Task: estimate the HSE06 result for triclinic CsSnS$_{3}$ [P$\bar{1}$, triclinic].
Answer: calculated direct band gap 2.87 eV
In experiments on it, the band gap is 2.44 eV (triclinic).

Task: estimate the Boltzmann equation in the hybrid HSE06 result for LuZnGaO4 [R3m].
Answer: wave-like tunneling fraction of κ$_{L}$ at room temperature from the Boltzmann transport equation with HSE06 2.76 %, anisotropy factor κ$_{lat}$(max)/κ$_{lat}$(min) at room temperature from the BTE with the HSE06 hybrid functional 1.12, min. principal κ$_{L}$ (300 K, BTE, HSE06) 10.43 W/(m K), average phonon linewidth-to-frequency ratio at room temperature from the Boltzmann transport equation with HSE06 4.07 %, average κ$_{L}$ at room temperature (HSE06, BTE) 10.84 W/(m K) and directionally averaged HSE06 κ$_{L}$ at room temperature with 20 nm grains 3.01 W/(m K)

Task: estimate the r2SCAN result for the C54-TiSi$_{2}$ (101) surface.
Answer: surface energy per unit area 2.01 J m-2

Q: What does DD-r2SCANH give for rock-salt MgS?
A: The DD-r2SCANH minimum direct gap minus fundamental gap is 1.14 eV.

Q: What does HSE06 give for monoclinic CsCdAsO$_{4}$ [P2$_{1}$/m, monoclinic]?
A: The calculated direct band gap is 4.42 eV.

Task: estimate the r2SCAN result for the orthorhombic LaCoNi$_{4}$ (221) surface [Cmmm, orthorhombic].
Answer: workfunction 3.66 eV

Task: estimate the HSE06 result for orthorhombic Al$_{2}$O$_{3}$ [Pna2$_{1}$, orthorhombic].
Answer: calculated VBM–CBM gap 7.04 eV
In the lab, Al2O3 (α, R-3c) shows a band gap of 8.8 eV (direct).

Q: What does OFR2 give for Cr3Si-type V$_{3}$Pt?
A: The average volume per atom is 13.5 Å^3/atom.
Experiment gives it a volume of 13.89 Å³/atom (diffraction).

Task: estimate the HSE06 result for K₂CeCu₂S₄ [C2/m, no. 12].
Answer: calculated direct band gap 1.67 eV, density 3.86 g/cm3 and energy relative to the most stable decomposition products 30 meV atom⁻¹

Task: estimate the ensemble Monte Carlo (on r2SCAN's valleys corrected by HSE06) result for Ag2CdSiSe3S [Cm] (remark: with imaginary phonons left out).
Answer: average electron velocity over the first 50 nm at 100 kV/cm 3.00 10⁷ cm/s and electron drift velocity at 100 kV/cm 0.94 10⁷ cm/s

Q: What does r2SCAN, from the Fermi surface give for rhombohedral Li$_{5}$MgIn$_{2}$ [R$\bar{3}$m, rhombohedral]?
A: The average plasma frequency is 6.46 eV.

Q: What does r2SCAN+rVV10 give for orthorhombic BaSI [Immm, orthorhombic]?
A: The net magnetic moment μ is 0.00 μB/atom.